DFT results

MS-B86bl gives In3Ga2N4As [R3m] (+0.75% uniaxial strain along [0001]) a DOS near EF (about ±0.2 eV) of 0.046 states/eV per atom.
DFT-LDA predicts that Heusler Co₂MnGa has a net magnetization of 1.0 μB per atom. When it is measured, the saturation moment per atom is 1.012 μB (L21 full Heusler (Cu2MnAl type), magnetometry).